First-principles data

Crystal & Space group & System & measured & Theory & Remark & Result \\
\hline
rhombohedral rubidium iron fluoride (RbFeF$_{6}$) & #166 & constrained to the RbRuF$_{6}$ lattice & - & LDA & - & net moment 0.38 μB per atom \\
orthorhombic Al$_{3}$GaSb$_{2}$Bi$_{2}$ & #42 & -1% [010] uniaxial strain & - & PET-OMat-S (machine-learned potential) & - & volume 31.7 Å³ per atom \\
BaMgIn3 & I4mm & - & - & WC & - & energy of formation -0.38 eV per atom \\
tetragonal NaCdPS$_{4}$ & #82 & - & - & LDA & - & energy of formation -0.64 eV per atom \\
rhombohedral strontium thorium bromide (SrThBr$_{6}$) & #148 & under biaxial strain of +2% in the (0001) plane & - & r²SCAN & without LO-TO splitting & top optical phonon 186 cm⁻¹ \\
ZrHf2Se4Te2 & P3m1 & - & - & rVV10 & - & density of states within about 0.2 eV of the Fermi level 0.221 states/eV per atom; shear modulus (Hill average) 20.39 GPa; Young's modulus (Hill average) 50.50 GPa; elastic constant C11 88.80 GPa; elastic constant C12 18.76 GPa; elastic constant C13 12.60 GPa \\
rhombohedral InAl$_{3}$PSb$_{3}$ & #160 & - & - & r²SCAN & - & lattice constant a 4.322 Å; lattice constant c 42.22 Å; density 4.317 g/cm³; mean distance to the nearest neighbour 2.579 Å \\
monoclinic platinum telluride (PtTe$_{5}$) & #10 & - & - & LDA & - & density of states within about 0.4 eV of the Fermi level 0.378 states/eV per atom \\
Sn2GeSi7 & R3m & - & - & r2SCAN+rVV10 & doubtful: it includes the strain energy of another functional's geometry & energy of formation 0.13 eV per atom \\
rhombohedral titanium vanadium molybdenum oxide (TiVMo$_{2}$O$_{6}$) & #146 & under biaxial strain of +2.4% in the (0001) plane & - & vdW-DF-C09 & doubtful & calculated band gap 0.00 eV \\
rock-salt lead monotelluride & - & +2.25% strain along the [110] axis, no transverse cell relaxation & - & PET-OMat-S (machine-learned potential) & - & energy relative to the unstrained cell 3.330 meV/atom; uniaxial stress, positive in tension 1.303 GPa \\
hexagonal Nb$_{2}$CSi & #194 & - & - & PET-OMAD-S (machine-learned potential) & - & lowest optical phonon at the zone centre (negative if imaginary) 104.7 cm⁻¹ \\
tetragonal AlB$_{4}$N$_{5}$ & #119 & - & - & HSE06 & - & calculated smallest direct gap 5.096 eV \\
tetragonal sodium lithium nitride (NaLi$_{2}$N) & #119 & - & - & r²SCAN & - & hole mass (harmonic mean over directions) 1.875 m_e \\
tetragonal intermetallic CuAl$_{5}$ & #140 & - & - & PBEsol & without LO-TO splitting & top optical phonon 372 cm⁻¹ \\
monoclinic Au$_{2}$Ge$_{2}$BiSb & #6 & +1% [001] uniaxial strain & - & r²SCAN & - & lowest optical phonon at the zone centre (negative if imaginary) 39.08 cm⁻¹ \\
orthorhombic stannous sulfide & #62 & at p = 3 GPa & SnS (Pnma): bulk modulus 36.6 GPa (synchrotron powder XRD under pressure) & PBEsol & - & bulk modulus 57 GPa \\
YCuIn5 & P4/mmm & - & - & HSE06 & - & lowest optical phonon at the zone centre (negative if imaginary) 63.93 cm⁻¹ \\
VIn2F4 & I4/mmm & - & - & PBEsol & - & net moment 0.26 μB per atom \\
monoclinic Pt$_{2}$Cu$_{2}$AsPS$_{4}$ & #8 & at p = 8 GPa & - & MACE-MPA-0 (machine-learned potential) & without LO-TO splitting & top optical phonon 432 cm⁻¹ \\
monoclinic calcium iron iodide (CaFe$_{2}$I$_{6}$) & #12 & constrained to the PbFe$_{2}$I$_{6}$ lattice & - & rVV10 & doubtful: the cell isn't fully relaxed; without LO-TO splitting & top optical phonon 211 cm⁻¹ \\
tetragonal Zn$_{2}$SiO$_{4}$ (zinc orthosilicate) & #121 & - & - & LDA & - & bulk modulus 112 GPa \\
hexagonal silver thallium telluride (AgTlTe) & #187 & - & - & rMS-RPBEl & doubtful: it includes the strain energy of another functional's geometry & energy relative to the Pnma structure 9.44 meV/atom \\
MgHg2S3 & Cc & +1.2% uniaxial strain along [010] & - & HSE06 & - & calculated smallest direct gap 1.580 eV; energy relative to the unstrained cell 0.588 meV/atom; uniaxial stress, positive in tension 0.636 GPa \\